Within PBEsol, ordered In0.8Al0.2P in Imm2 is found to have a calculated VBM–CBM gap of 1.0 eV. As measured, In0.8Al0.2P (P63mc) has a band gap of 1.8 eV (nanostructure, 300 K, broad cathodoluminescence peak assigned to the shell).
Ag1 Al1 S2 in Pna2_1 (at p = 4 GPa) was studied in PBEsol, where its calculated minimum direct band gap equals 2.129 eV. When Ag1 Al1 S2 (chalcopyrite, I-42d) at ambient pressure is measured, the band gap is 3.13 eV.
Sb2 Se2 Te1 in R3m (under uniaxial strain of -2.4% in the [1-100] direction) was studied in rVV10, where its lowest zone-center optical phonon frequency (negative if imaginary) equals 43.70 1/cm.
Ge1 La2 Ni3 in P-6m2 was studied in r2SCAN, where its mean atomic volume equals 20 Å^3/atom.
Within LDA, Hf2InC MAX phase in P63/mmc (at 8 GPa) is found to have an average DOS within approximately ±0.2 eV of the Fermi level of 0.240 states/eV per atom.
Within HSE06, O2 Y1 in Amm2 is found to have a lattice parameter a of 4.121 Å, a lattice constant b of 3.465 Å, a length of lattice vector c of 10.67 Å, a crystal density of 5.269 g/cm^3, a mean nearest-neighbour distance of 1.963 Å and a mean interatomic distance between yttrium and its 4 nearest neighbouring atoms of 2.218 Å.
Within r²SCAN+rVV10, Se1 Sn2 Te2 in C2/m is found to have a lattice parameter a of 7.217 Å, a lattice constant b of 4.167 Å, a length of lattice vector c of 10.20 Å, a crystal density of 6.370 g/cm^3, a mean nearest-neighbour distance of 2.941 Å and a mean interatomic distance between selenium and its 6 nearest neighbouring atoms of 2.978 Å.
Within r²SCAN+rVV10, Pt1 Te5 in Cmmm (at p = 1.5 GPa) (remark: without LO-TO splitting) is found to have a maximum zone-center phonon frequency (no LO-TO splitting) of 164 1/cm.
RuCoPbO6 in P312 (at 4 GPa) was studied in r2SCAN, where its lattice parameter a equals 4.973 Å, its length of lattice vector c equals 4.607 Å, its crystal density equals 7.795 g/cm^3, its mean nearest-neighbour distance equals 1.914 Å, its minimum first-shell coordination distance d_min of Co equals 1.870 Å and its longest Co bond length in the first coordination shell equals 1.870 Å.
Within B1WC, Ca1 O1 in P6_3/mmc is found to have a mean atomic volume of 13 Å^3/atom. Measurements on Ca1 O1 (Fm-3m) find a volume of 13.91 Å³/atom (diffraction).
Within PET-OMAD-S (machine-learned potential), Hf2 N1 Sc1 in P6_3/mmc (uniaxial ε_[11-20] = +2.4%, ε⊥ = 0) (remark: without LO-TO splitting) is found to have a maximum zone-center phonon frequency (no LO-TO splitting) of 500 1/cm.
As1 Mo1 in P4/nmm was studied in PET-OMAD-S (machine-learned potential), where its mean atomic volume equals 15 Å^3/atom.
Ga1 Sb1 Se4 in P-42c was studied in rVV10, where its conduction-band effective mass equals 0.88 m0.
Within PBEsol, K2SeI4 in I4/mmm is found to have a ΔEf of -1.0 eV atom⁻¹.
In4PAsSb2 in Pmm2 was studied in PET-OMat-S+D3(BJ) (machine-learned potential), where its polycrystalline shear modulus in the Voigt-Reuss-Hill approximation equals 21.89 GPa, its polycrystalline Young's modulus (Hill) equals 57.17 GPa, its VRH Poisson's ratio equals 0.306, its Vickers hardness HV from an empirical formula equals 3.306 GPa, its longitudinal wave velocity of the polycrystalline aggregate equals 3.794 km/s and its transverse acoustic velocity vT in polycrystalline form equals 2.007 km/s.
Within SCAN+rVV10, ilmenite NiTiO3 in R-3 (remark: not the ground state) is found to have a maximum local spin moment of 1.665 Bohr magnetons. Measurements on it find an ordered moment of 2.25 μB (ilmenite, for Ni).
Within optB88-vdW, Se6 Sn2 Zr1 in R-3 is found to have a lowest zone-center optical phonon frequency (negative if imaginary) of -38.56 1/cm.
Y2AlInO6 in Cm was studied in r2SCAN, where its crystal density equals 5.405 g/cm^3, its mean nearest-neighbour distance equals 2.002 Å, its lattice parameter a equals 6.090 Å, its lattice constant b equals 10.56 Å, its length of lattice vector c equals 11.92 Å and its lattice parameter β (conventional cell) equals 90.95 °.
Cd1 Se3 Te3 Zn5 in P3m1 was studied in PBEsol, where its mean atomic volume equals 26 Å^3/atom.
As6 Ga5 In1 in P31m was studied in r2SCAN, where its conduction-band effective mass equals 0.05 m0.
Co1 Ga1 Ru1 Zr1 in F-43m was studied in PBEsol (remark: doubtful), where its isotropically averaged Drude plasma energy equals 1.572 eV.
Mg1 O8 S2 Sr1 in R-3 was studied in r2SCAN (remark: without LO-TO splitting), where its maximum zone-center phonon frequency (no LO-TO splitting) equals 1178 1/cm.
Within PBEsol, As1 B1 N4 Si1 in R3 is found to have a bulk modulus of 188 GPa.
LaIrSiC in P4/nmm was studied in HSE06, where its mean atomic volume equals 17 Å^3/atom.
K1 Na1 O1 in R3m was studied in PBEsol, where its elastic modulus C33 equals 34.85 GPa, its elastic modulus C44 equals 15.31 GPa, its VRH Poisson's ratio equals 0.269, its longitudinal wave velocity of the polycrystalline aggregate equals 4.803 km/s, its transverse acoustic velocity vT in polycrystalline form equals 2.700 km/s and its θD from the mean sound velocity equals 335.8 K.
Within PET-MAD-S 1.6 (machine-learned potential), Mg1 Se1 Te2 Zn2 in P3m1 is found to have a lowest zone-center optical phonon frequency (negative if imaginary) of 36.28 1/cm, a lattice thermal conductivity at room temperature, averaged over x, y and z of 8.246 W/mK, a lattice thermal conductivity perpendicular to the c axis at room temperature of 8.999 W/mK, a κL along the c axis at room temperature of 6.739 W/mK and an average κL at room temperature (isotopically pure) of 8.593 W/mK.
Na2 Ni1 O4 Zn1 in P2/m was studied in vdW-DF-C09 (remark: doubtful: it includes the strain energy of another functional's geometry), where its ΔEf equals -1.5 eV atom⁻¹.
Within PET-OMat-S (machine-learned potential), SrCaNi2Zn in Imm2 is found to have a polycrystalline shear modulus in the Voigt-Reuss-Hill approximation of 25.97 GPa, a polycrystalline Young's modulus (Hill) of 66.02 GPa, a VRH Poisson's ratio of 0.271, a longitudinal wave velocity of the polycrystalline aggregate of 4.066 km/s, a transverse acoustic velocity vT in polycrystalline form of 2.279 km/s and a θD from the mean sound velocity of 275.4 K.
Within PET-OMat-S (machine-learned potential), rock-salt MgSe in Fm-3m (-2% uniaxial strain along [111]) is found to have a strain energy of 2.744 meV per atom and a longitudinal stress in uniaxial tension (+) or compression (−) of -2.081 GPa.
Al6 Si5 in R-3c was studied in PBEsol, where its lowest zone-center optical phonon frequency (negative if imaginary) equals 60.01 1/cm.
Ag1 Ga1 Sc1 in P-6m2 was studied in PBEsol, where its lattice parameter a equals 4.443 Å, its length of lattice vector c equals 3.140 Å, its crystal density equals 6.886 g/cm^3 and its mean nearest-neighbour distance equals 2.712 Å.
Within PBEsol, Au1 Ba2 N1 in R3m is found to have a θD from the mean sound velocity of 166.2 K.